As measured, Ga2O3 (C2/m) has a volume of 10.44 Å³/atom (273 K, diffraction). Within CHGNet 0.3.0+D3(BJ) (machine-learned potential), α-gallium oxide is found to have a volume per atom of 9.9 Å^3/atom.